Cu2S in I4_132, #214 by r²SCAN -> volume 14 Å³ per atom [measured: Cu2S (P43212): volume = 15.02 Å³/atom (diffraction)]
Li2HoYTe4 in P-3m1 by r2SCAN+rVV10 -> formation energy -1.5 eV per atom